Computed values

We ran r2SCAN meta-GGA on hexagonal lutetium copper silicide (LuCuSi) (P63/mmc) and found that its volume is 17.4 Å³ per atom. In the lab, LuCuSi (P63/mmc) shows a volume of 17.33 Å³/atom (diffraction).